Calculated properties

Compound; Space group; System; Method; Remark; Result; observed
B2 TiNi; -; -; PBEsol; -; "density of states within about 0.2 eV of the Fermi level 1.374 states/eV per atom; mean Fermi velocity 3.453 10⁵ m/s"; -
B2 rubidium iodide; -; -; r2SCAN; -; volume 44 Å³ per atom; RbI (Fm-3m): volume = 49.47 Å³/atom (diffraction)
carbon dioxide (CO₂); No. 194; -; PBE; doubtful; hole mass (harmonic mean over directions) 1.138 m_e; -
H₁₂CuSnN₂O₆; No. 2; under biaxial strain of +3% in the (100) plane, other dimensions fixed; r²SCAN+D3(BJ); -; "largest spin moment on one atom 0.641 μB; energy relative to the unstrained cell 3.148 meV/atom; mean in-plane stress, positive in tension 2.707 GPa"; -
delta-hafnium mononitride; -; -; PBE; -; bulk modulus 266 GPa; bulk modulus = 306 GPa (rock salt, from single-crystal elastic constants)
WTiO₅; No. 107; -; rSCAN; doubtful: it includes the strain energy of another functional's geometry; formation energy -2.6 eV per atom; -
MoPdGe; P4/nmm; -; PBEsol; -; volume 16 Å³ per atom; -
ordered InSe₀.₅S₀.₅; No. 187; +1.6% equibiaxial strain in (0001); PBE; -; theoretical smallest direct gap 0.256 eV; -
ordered In₀.₅Al₀.₅N; No. 156; -; WC; -; theoretical band gap 0.9 eV; In0.5Al0.5N (alloy, wurtzite, P63mc): optical gap = 2.56 eV (film, sputtered on sapphire, degenerate n-type 10^20-10^21 cm-3, Burstein-Moss shifted)
Al₄Cu; No. 68; at 10 GPa; WC; -; density of states within about 0.2 eV of the Fermi level 0.305 states/eV per atom; -
Cr₂TiGe₆; No. 21; under biaxial strain of -4.5% in the (001) plane, other dimensions fixed; PBE; -; "mean distance to the nearest neighbour 2.561 Å; shortest distance from Ge to its first shell of neighbours 2.540 Å; longest distance from Ge to its first shell of neighbours 2.666 Å"; -
WVN₂; No. 31; -; PBEsol; -; volume 11 Å³ per atom; -
Zr₂FeCuO₆; No. 146; -; MACE-MPA-0 (machine-learned potential); -; "shear modulus (Hill average) 49.39 GPa; Young's modulus (Hill average) 133.7 GPa; elastic constant C11 263.0 GPa; elastic constant C12 154.1 GPa; elastic constant C13 96.10 GPa; elastic constant C33 190.1 GPa"; -
La3YO6; P3m1; +1% biaxial strain in the (0001) plane; PBE; -; "lattice constant a 3.920 Å; lattice constant c 12.09 Å; density 6.207 g/cm³; mean distance to the nearest neighbour 2.393 Å; shortest distance from La to its first shell of neighbours 2.345 Å; longest distance from La to its first shell of neighbours 2.689 Å"; -
chromium mononitride (CrN); No. 139; at 2.5 GPa; r2SCAN; doubtful; density of states within about 0.4 eV of the Fermi level 0.110 states/eV per atom; -
TiPrO₃; No. 167; +2% equibiaxial strain in (0001); PET-OMat-S (machine-learned potential); -; "energy relative to the unstrained cell 9.562 meV/atom; mean in-plane stress, positive in tension 6.289 GPa"; -
CdZn3Se4; P-43m; -0.8% biaxial strain in the (001) plane; HSE06@PBE; -; theoretical band gap 2.0 eV; CdZn3Se4 (alloy, F-43m): band gap = 2.46 eV (film, 15 K, photoluminescence)
PtIrTi₂Si₄; No. 6; -0.5% [010] uniaxial strain; PET-MAD-S 1.6 (machine-learned potential); -; "energy relative to the unstrained cell 0.133 meV/atom; uniaxial stress, positive in tension -0.599 GPa"; -
Ru₅Ti₃; No. 229; -; PBEsol; -; "density of states within about 0.2 eV of the Fermi level 0.943 states/eV per atom; spin polarisation near the Fermi level -14.19 %; largest spin moment on one atom 0.851 μB"; -
Bi₃Sb₂Te₅; No. 166; at 4.5 GPa; PBEsol; -; change in volume -7.975 %; -
NiCo₂Fe; No. 25; cell parameters taken from FeCo₂Pd; PBEsol; -; "mean distance to the nearest neighbour 2.528 Å; mean distance from the Ni site to its 12 nearest neighbours 2.556 Å"; -
PbLi₂NP; No. 123; cell parameters taken from Li₂PbNAs; r²SCAN+D3(BJ); -; density of states within about 0.2 eV of the Fermi level 0.540 states/eV per atom; -
BiSbS₃; No. 160; -; r²SCAN+rVV10; -; volume 25 Å³ per atom; -
Zn₅Ni₅CaSr; No. 35; -1.5% [100] uniaxial strain; PBE; -; "density of states within about 0.4 eV of the Fermi level 0.573 states/eV per atom; energy relative to the unstrained cell 1.284 meV/atom; uniaxial stress, positive in tension -1.545 GPa"; -